{"compound": "Nb₂Hf₂C₃N", "space_group": "No. 47", "method": "MS-PBEl", "formation energy [eV per atom]": -0.94}
{"compound": "HfSi₅C₆", "space_group": "No. 146", "system": "-1.5% isotropic strain within the (0001) plane", "method": "r2SCAN", "volume [Å³ per atom]": 10.9}
{"compound": "NaZnSeH", "space_group": "R-3m", "system": "-1.5% biaxial strain in the (11-20) plane", "method": "vdW-DF3-opt2", "calculated band gap [eV]": 1.99}
{"compound": "NaRhSe2", "space_group": "R-3m", "system": "on the lattice of NaRhS2", "method": "LDA", "remark": "doubtful", "static dielectric constant": 17.0}
{"compound": "AuRh₃", "space_group": "No. 221", "method": "r2SCAN", "density [g/cm³]": 14.21, "mean distance to the nearest neighbour [Å]": 2.754, "lattice constant a [Å]": 3.895, "mean distance from Au to its 12 nearest neighbours [Å]": 2.754, "mean distance from Rh to its 12 nearest neighbours [Å]": 2.754}
{"compound": "Ag₂CO₃", "space_group": "No. 11", "system": "external pressure of 2.5 GPa", "method": "MACE-MPA-0 (machine-learned potential)", "volume [Å³ per atom]": 13.1, "lab value": "Ag2CO3 (P21/m) at ambient pressure: volume = 12.57 Å³/atom (diffraction)"}
{"compound": "Zr₂TiS₃Se₃", "space_group": "No. 156", "method": "MACE-MPA-0+D3(BJ) (machine-learned potential)", "volume [Å³ per atom]": 22.3}
{"compound": "BiCo₂Zr₂Sb", "space_group": "No. 115", "system": "superlattice with 1/1 periodicity", "method": "PET-OMat-S (machine-learned potential)", "mean lattice thermal conductivity at 300 K [W/(m K)]": 13.93, "lattice thermal conductivity across the c axis at 300 K [W/(m K)]": 14.16, "lattice thermal conductivity along the c axis at 300 K [W/(m K)]": 13.48, "mean lattice thermal conductivity at 300 K with a single isotope of each element [W/(m K)]": 14.28}
{"compound": "ZrCs₂Cl₆", "space_group": "No. 164", "system": "+1.5% [11̄00] uniaxial strain", "method": "r2SCAN", "volume [Å³ per atom]": 31.7, "lab value": "unstrained ZrCs2Cl6 (Fm-3m): volume = 31.31 Å³/atom (diffraction)"}
{"compound": "Ge₂Sn₃Si₂C", "space_group": "No. 38", "method": "r²SCAN+SOC", "remark": "doubtful: the cell and its end members may not have kept one structure", "energy of mixing from Ge2Si5C and Ge2Sn5C in the Amm2 structure [meV/atom]": 145.7}
{"compound": "Al₂Pd₅La", "space_group": "No. 139", "method": "PET-OMat-S (machine-learned potential)", "elastic constant C44 [GPa]": 45.39, "Poisson's ratio (Hill average)": 0.347, "longitudinal speed of sound in a polycrystal [km/s]": 4.365, "transverse speed of sound in a polycrystal [km/s]": 2.115, "elastic Debye temperature [K]": 275.9}
{"compound": "SnHgCu₂SSe₃", "space_group": "No. 8", "method": "LDA", "calculated band gap [eV]": 0.00}
{"compound": "Al₄NPSbAs", "space_group": "No. 82", "method": "PET-OMat-S (machine-learned potential)", "elastic constant C44 [GPa]": 60.08, "Poisson's ratio (Hill average)": 0.274, "longitudinal speed of sound in a polycrystal [km/s]": 6.264, "transverse speed of sound in a polycrystal [km/s]": 3.496, "elastic Debye temperature [K]": 427.9}
{"compound": "MoV₅", "space_group": "No. 12", "method": "HSE06", "remark": "doubtful: it relaxed to a cell whose proportions differ from the given one's by over 8%", "calculated band gap [eV]": 0.00}
{"compound": "W₂PbBaO₈", "space_group": "No. 119", "method": "r2SCAN", "remark": "without LO-TO splitting", "highest zone-center phonon [cm⁻¹]": 967}
{"compound": "PbSi₅C₆", "space_group": "No. 115", "method": "PBEsol", "formation energy [eV per atom]": 0.11}
{"compound": "stannite CdCu₂SiTe₄", "space_group": "No. 121", "system": "+3% isotropic strain within the (110) plane", "method": "SevenNet-l3i5+D3(BJ) (machine-learned potential)", "volume [Å³ per atom]": 28.3}
{"compound": "Al3GaC2O2", "space_group": "Fmm2", "method": "HISS", "remark": "doubtful", "hole mass (harmonic mean over directions) [m_e]": 0.561}
{"compound": "Ag₂BaSiSe₄", "space_group": "No. 121", "method": "TASK", "electron effective mass [electron masses]": 0.21}
{"compound": "FeMnSi₄", "space_group": "No. 123", "method": "AM05", "density of states within about 0.4 eV of the Fermi level [states/eV per atom]": 0.565, "spin polarisation near the Fermi level [%]": -4.72, "largest spin moment on one atom [μB]": 0.171}
{"compound": "ordered K₁.₅Rb₀.₅GeAs₂", "space_group": "No. 8", "system": "+1% [100] uniaxial strain", "method": "HSE06", "calculated band gap [eV]": 1.60}
{"compound": "Pt₃Ru", "space_group": "No. 123", "method": "r2SCAN", "calculated band gap [eV]": 0.00}
{"compound": "ZnRb₂GeS₄", "space_group": "No. 121", "method": "TM", "formation energy [eV per atom]": -0.97}
{"compound": "Al₅GaN₃As₃", "space_group": "No. 156", "method": "PBEsol", "lowest optical phonon at the zone centre (negative if imaginary) [cm⁻¹]": 43.70}